Computed values

PBE0@PBE predicts that rhombohedral Cd6SSe5 in R3 has a calculated largest eigenvalue gap in the neighborhood of the Fermi level of 2.186 eV and a calculated highest occupied to lowest unoccupied eigenvalue gap of 2.186 eV.
PBEsol predicts that an orthorhombic ZrO2(100) slab in Pca2_1 (10.5 Å film) (remark: doubtful: a label or description may not fit the structure that was computed) has an IP of 7.34 eV.
WC predicts that a Pt2Mo-type VNi2(001) slab (18.8 Å film) has an electronic DOS in a window of about ±0.2 eV centered on the Fermi energy of 1.040 states/eV per atom.
PET-MAD-S 1.6+D3(BJ) (machine-learned potential) gives orthorhombic ordered MoSe1.5Te0.5 in Pmc2_1 a Hill-averaged shear modulus G_H of 34.39 GPa, an aggregate Young's modulus Y (VRH) of 81.09 GPa and a ν (Hill average) of 0.179.
SevenNet-0 (machine-learned potential) predicts that monoclinic ordered NbPSe0.25S0.75 in C2 has a Hill-averaged shear modulus G_H of 38.58 GPa, an aggregate Young's modulus Y (VRH) of 103.5 GPa, a maximum phonon frequency at Γ (simulation cell) of 477.6 1/cm, a NbPSe–NbPS mixing energy (Immm endmembers as reference) of 5.032 meV atom⁻¹, a ν (Hill average) of 0.341 and a polycrystalline longitudinal sound velocity of 5.449 km/s.
PBEsol predicts that trigonal ordered Cd0.5Hg0.5BeS2 in P3m1 has a calculated E_g^dir of 0.882 eV.
PET-MAD-S 1.6 (machine-learned potential) gives beta-SnF2 a cell volume per atom of 18.0 Å³ per atom. In experiments on it, the volume is 18.11 Å³/atom (diffraction).
PBE0@PBE predicts that a trigonal Ga3PAs2(11-20) slab in P3m1 (5.9 Å film) has a conduction band minimum below the vacuum level of 4.34 eV.
revPBE+D3(BJ) gives cubic ordered Cs0.5K0.5CdCl3 in Fm-3m a Hill-averaged shear modulus G_H of 15.78 GPa, an aggregate Young's modulus Y (VRH) of 40.57 GPa, a maximum phonon frequency at Γ (simulation cell) of 292.9 1/cm, a ν (Hill average) of 0.286, a polycrystalline longitudinal sound velocity of 3.902 km/s and a polycrystalline shear wave velocity of 2.137 km/s.
RPBE gives V_O⁰ in alpha-cristobalite SiO2 in P4_12_12 (24-atom cell, Si-rich) (remark: doubtful: it includes the strain energy of another functional's geometry) a formation enthalpy of 0.80 eV.
PBE predicts that CdZnW2O8 in P2 has a formation energy of -1.89 eV per atom.
LDA gives a two-dimensional structure of monoclinic NbW3S4Se4 in Cm (1 layer) an E_vac − E_F of 5.75 eV.